Calculated properties

wurtzite CdS (P63mc) / PBEsol / mean atomic volume: 24.8 Å^3/atom; vs measured: volume 25.12 Å³/atom (diffraction)
rhombohedral C₂HfSi (R3m) / MACE-MPA-0 (machine-learned potential) (remark: without LO-TO splitting) / highest optical phonon frequency at Γ: 633 1/cm
α-titanium, 5 GPa / GFN1-xTB (tight binding) / mean atomic volume: 17.7 Å^3/atom; vs measured: Ti (P63/mmc) at ambient pressure: volume 17.66 Å³/atom (diffraction)
AlBNP (P3m1), +2.4% biaxial strain in the (0001) plane / PBEsol / mean atomic volume: 11.9 Å^3/atom
galena (lead sulfide) (Fm-3m), ε_biax = +3% in the (001) plane / LAK / elastic strain energy: 18.31 meV atom⁻¹ / average of the two in-plane principal stresses (tension taken as positive): 3.197 GPa
AlB2-type niobium diboride (P6/mmm), 6 GPa / LAK / density of electronic states g(E) within roughly 0.2 eV on either side of the Fermi level: 0.330 states/eV per atom / ⟨v_F⟩: 8.633 10⁵ m/s
rock-salt SrSe (Fm-3m), at 4 GPa / PBEsol / calculated smallest valence-to-conduction band gap at the same k-point: 2.443 eV; vs measured: SrSe (NaCl type, Fm-3m) at ambient pressure: smallest direct gap 4.47 eV (single crystal, 2 K, direct gap at X point)
tetragonal ordered In₀.₂₅Ga₀.₇₅Sb (P-4m2) / LDA (remark: without LO-TO splitting) / highest optical phonon frequency at Γ: 222 1/cm
trigonal B₂NP (P3m1), +1.5% (0001) biaxial strain, out-of-plane dimension fixed / LDA / hole effective mass (harmonic mean over directions): 0.338 m0
3C-SiC (F-43m), +2.4% uniaxial strain along [110] / PBEsol (remark: doubtful: differences from other cells or methods may come from unequal k-meshes, smearings or other settings) / average electron effective mass: 0.30 m0; vs measured: unstrained SiC (zincblende, F-43m): electron mass 0.31 m_e
hexagonal hafnium diboride / r²SCAN / density of electronic states g(E) within roughly 0.4 eV on either side of the Fermi level: 0.087 states/eV per atom
beta-lithium aluminide (Fd-3m), 15 GPa / PBEsol / lattice parameter along the a axis: 5.906 angstrom / density: 2.187 g/cc / ⟨d_NN⟩: 2.557 angstrom / minimum first-shell coordination distance d_min of Al: 2.557 angstrom / largest Al–ligand distance in the first coordination shell: 2.557 angstrom / change in cell volume: -18.38 %; vs measured: LiAl (δ, cubic, Fd-3m) at ambient pressure: density 1.725 g/cm³; LiAl (δ, cubic, Fd-3m) at ambient pressure: a = 6.37 Å
cubic lithium oxide (Fm-3m), 10 GPa / GLLB-SC / hole effective mass (harmonic mean over directions): 1.629 m0
γ-molybdenum monocarbide (P-6m2) / PBE / c-axis resistivity scaling figure of merit (ρ_0λ): 18.19 10⁻¹⁶ Ω m²
fluorite-type CoSi2 (Fm-3m), at 10 GPa / MACE-MPA-0 (machine-learned potential) (remark: without LO-TO splitting) / highest optical phonon frequency at Γ: 345 1/cm
cubic Pt₃Rh (Pm-3m) / PBEsol / calculated band gap: 0.00 eV